monoclinic InSe, 2D sheet, 4-layer | PBE+D3(BJ) | E_vac − E_CBM: 4.16 eV [lab value: InSe (layered, R3m): electron affinity = 4.45 eV (few layers)]
Ge2 Si3 Sn1 (010) (space group Imm2), H-passivated thin film, t = 8.1 Å | PBE | computed band gap: 0.89 eV